The (0001) surface of alpha-quartz GeO2 in P3221 (7.6 Å film) was studied in PBE0@PBE, where its ionization potential equals 10.0 eV. PbHgSTe in No. 160 was studied in LDA, where its unit cell dimension a equals 4.751 Å and its cell length c equals 18.33 Å. The Al_Pb defect (next to 2 S and 4 Se) in ordered PbS0.5Se0.5 in No. 99 (site fraction 1/16) was studied in PBEsol, where its unit cell dimension a equals 4.220 Å, its cell length c equals 5.998 Å, its average of the 6 shortest interatomic distances from the doping site equals 2.682 Å and its ΔV/V (per-atom volumes) equals -1.515 %. SrAg4Sb2(10-10) surface in No. 166 (film thickness 4.1 Å) was studied in SevenNet-0 (machine-learned potential), where its E_surf equals 0.6 J m⁻². SrSnP(100) surface in No. 129 (film thickness 8.6 Å) was studied in PBEsol (remark: doubtful: the k-mesh, or the interpolation on it, may be too coarse), where its electronic density of states near the Fermi level (within about 0.2 eV) equals 0.334 states/eV per atom. Within PET-OMat-S (machine-learned potential), CsGeBrCl2 in No. 8 is found to have a V/N of 36 Å^3/atom. Within PBE, ScTe2Sb3Se(11-20) surface in No. 160 (film thickness 8.3 Å) is found to have an ionization potential of 4.2 eV. In the lab, bulk BP (F-43m) shows a band gap of 2.0 eV (298 K). A sheet of BP in P63/mmc (3 layers) was studied in LDA (remark: doubtful: the gap is so narrow that the bands may be crossed or inverted), where its computed bandgap energy equals 0.0 eV. A neutral Ge vacancy in MgZnSiGeO6 in R3 (40-atom cell, from the pure elements) was studied in r2SCAN (remark: doubtful: it includes the strain energy of another functional's geometry), where its E_form equals 10.2 eV. In4GaAlAs6 in No. 8 was studied in PBE, where its unit cell dimension a equals 18.63 Å, its b-axis lattice constant equals 4.267 Å, its cell length c equals 8.534 Å, its ρ_calc equals 5.055 g/cm³, its average nearest-neighbor distance equals 2.591 Å and its lattice angle β of the conventional cell equals 103.2 °. A (001)-cut slab of Ba2CuO3 (~13 Å thick, indexed on the ordered crystal's axes) was studied in LDA, where its workfunction equals 2.0 eV. The (100) surface of Sc4InN5 in C2/m (4.6 Å film) was studied in PBEsol, where its E_surf equals 3.4 J m⁻². A (001)-cut slab of molybdenum digermanide (t ≈ 12 Å, outermost Ge atoms replaced with As) was studied in PBEsol+SOC, where its electronic density of states near the Fermi level (within about 0.2 eV) equals 0.782 states/eV per atom. The (11-20) surface of MgCd4Se3Te2 in R3m (8.8 Å film) was studied in LAK, where its ionization potential equals 5.8 eV. TiCd(100) surface in No. 129 (film thickness 4.3 Å) was studied in PBEsol, where its workfunction equals 3.9 eV. Within LDA, a (100)-cut slab of strontium monosilicide (approximately 9 Å thick) is found to have a workfunction of 3.4 eV. A 2D form of ordered Sn0.5Ge0.5S in No. 26 (2-layer-thick film) was studied in r2SCAN+rVV10 (remark: doubtful), where its EA equals 3.9 eV. Within PBEsol, the neutral V_Rh defect in NdRh2Si2 in No. 139 (25-atom supercell) is found to have an electronic density of states near the Fermi level (within about 0.4 eV) of 0.483 states/eV per atom. As measured, PbSe (Fm-3m) has a volume of 28.67 Å³/atom (298 K, diffraction). PbSe in Cmcm was studied in LDA, where its V/N equals 27 Å^3/atom. As measured, bulk SiO2 (phase not stated) has a band gap of 9.0 eV (indirect). silicon(IV) oxide(110) surface in No. 82 (film thickness 18.8 Å) was studied in PBEsol, where its computed bandgap energy equals 3.8 eV. Y2Ni2Ge(100) surface in No. 71 (film thickness 8.2 Å) was studied in r2SCAN+rVV10, where its workfunction equals 3.5 eV. Within PBE+D3, GeSi3C3Sn in No. 156 (remark: doubtful: it includes the strain energy of another functional's geometry) is found to have an E_form of 0.5 eV atom⁻¹. Al2GaP2As(11-20) surface in No. 156 (film thickness 7.9 Å) was studied in r2SCAN (remark: doubtful: it includes the strain energy of another functional's geometry), where its E_surf equals 0.9 J m⁻². FeCoB2(010) surface in No. 26 (film thickness 11.7 Å) was studied in PBEsol, where its magnetic moment per atom equals 0.4 μB/atom.